Calculated properties

formula & symmetry & system & functional & remark & result & experimental value \\
\hline
Ga1 O4 Sc1 Zn1 & R3m, rhombohedral & ε$_{biax}$ = +2.4% in the (0001) plane & DFT (PBEsol) & - & energy relative to the unstrained structure 10.67 meV/atom; average in-plane stress (tensile positive) 6.190 GPa & - \\
Hf1 I2 Se1 & R3m, rhombohedral & - & hybrid DFT (HSE06) & doubtful & harmonic average of the effective mass of holes over crystal directions 2.349 m0 & - \\
As1 Cu1 Li1 Rb1 & P2$_{1}$/m, monoclinic & - & GLLB-SC & - & calculated band gap 1.91 eV & - \\
Nb1 Rh1 & Pmma, orthorhombic & - & HSEsol & - & atomic volume 15.1 A^3/atom & Nb1 Rh1 (P4/mmm): volume 15.38 Å³/atom (diffraction) \\
F3 H1 Li4 & Pm$\bar{3}$m, cubic & -1.5% [111] uniaxial strain & HSE06+BSE & - & exciton binding energy (lowest direct state) 1.672 eV; optical gap (lowest bright exciton) 7.023 eV; real part of the complex refractive index at 589 nm with excitonic effects 1.597 & - \\
ZrNiSi2 & Cmcm & - & DFT (PBEsol) & - & E$_{form}$ -0.84 eV per atom & - \\
Ca1 La1 Pt2 Si4 & Amm2, orthorhombic & - & N12 & - & density of states within about 0.2 eV of the Fermi energy 0.383 states/eV per atom & - \\
K2NiF4-type distrontium ruthenate & - & pressurized to 15 GPa & DFT (r2SCAN) & - & relative change in volume ΔV/V$_{0}$ -7.958 % & - \\
Ag1 Al1 Cu1 In1 Se4 & I$\bar{4}$, tetragonal & - & DFT (PBEsol) & - & min. optical phonon freq. at Γ (imag. as negative) 42.06 1/cm & - \\
Sc1 Se4 Tl2 Y1 & P2/m, monoclinic & - & hybrid DFT (HSE06) & - & calculated band gap 1.31 eV & - \\
Al1 Ga7 Se5 Te3 & P3m1, trigonal & ε$_{biax}$ = +0.75% in the (0001) plane & rev-vdW-DF2 & - & energy relative to the unstrained structure 0.787 meV/atom; average in-plane stress (tensile positive) 0.695 GPa & - \\
Cs2 I6 In1 La1 & P4/mmm, tetragonal & - & DFT (r2SCAN) & - & atomic volume 54.3 A^3/atom & - \\
Co2NiPd & P21/m & on the lattice of Co2NiCu & DFT (r2SCAN) & - & density of states within about 0.2 eV of the Fermi energy 0.895 states/eV per atom; spin polarisation in the vicinity of the Fermi level -74.27 %; highest spin moment of any atom 1.870 Bohr magnetons & - \\
Cu2 La3 Sn4 & C2/m, monoclinic & ε$_{biax}$ = +2% in the (100) plane & hybrid DFT (HSE06) & - & calculated band gap 0.00 eV & - \\
Rb3 Se1 Ta1 Te3 & Cm, monoclinic & Cm-ordered, unlike-pair fraction 53% & PET-OMat-S (machine-learned potential) & - & atomic volume 43.8 A^3/atom & - \\
Al1 B2 Er1 O6 & R$\bar{3}$, rhombohedral & - & SevenNet-0 (machine-learned potential) & - & isotropic shear modulus μ (Hill approximation) 79.02 GPa; Hill Young's modulus E$_{H}$ 203.8 GPa; single-crystal elastic constant C11 339.8 GPa; single-crystal elastic constant C12 118.8 GPa; single-crystal elastic constant C13 94.40 GPa; single-crystal elastic constant C33 206.9 GPa & - \\
Cs1 Ga1 Hg2 Te4 & I222, orthorhombic & - & DFT (r2SCAN) & - & density ρ 5.771 g/cm^3; mean nearest-neighbour (NN) spacing 2.812 Å; a-axis length 7.215 Å; lattice parameter b 9.110 Å; c 9.756 Å; mean Ga-site bond distance (CN = 4) 2.643 Å & - \\
In2 Nb1 O8 Ta1 & P2, monoclinic & - & hybrid DFT (HSE06) & - & calculated band gap 4.97 eV & - \\
ordered Cd$_{0.2}$Zn$_{0.8}$O & I4/mmm, tetragonal & - & SevenNet-0 (machine-learned potential) & - & atomic volume 11.0 A^3/atom & - \\
NiSn4 & P3121 & - & DFT (r2SCAN) & - & atomic volume 22.9 A^3/atom & - \\
Cd1 Ir5 La2 Pt1 & Cm, monoclinic & pressurized to 5 GPa & DFT (r2SCAN) & - & first-shell La bond distance (max.) 3.861 Å; relative change in volume ΔV/V$_{0}$ -3.066 % & - \\
CsCrAs2S7 & C2 & - & DFT (r2SCAN) & not the ground state & m$_{e}$* 0.45 m0 & - \\
Al6 Co3 Ni1 & Amm2, orthorhombic & - & PET-OMat-S (machine-learned potential) & without LO-TO splitting & highest Γ-point phonon frequency 394 1/cm & - \\
HSbS2 & C2/m & - & HSE06+D3 & - & calculated band gap 1.99 eV & - \\